DFT results

6H-B phase of Ba$_3$NiSb$_2$O$_9$ by r2SCAN, corrected for spin-orbit coupling -> E$_{form}$ -2.2 eV/atom
MAX-phase Cr$_2$AlC by r2SCAN+rVV10 -> aggregate shear modulus 137 GPa, Young's modulus (isotropic average) 323 GPa, isotropic Poisson's ratio 0.184, C11 353 GPa, C12 66.0 GPa, C13 85.5 GPa [expt.: shear modulus 121 GPa (ceramic), Young's modulus 288 GPa, Poisson's ratio 0.2]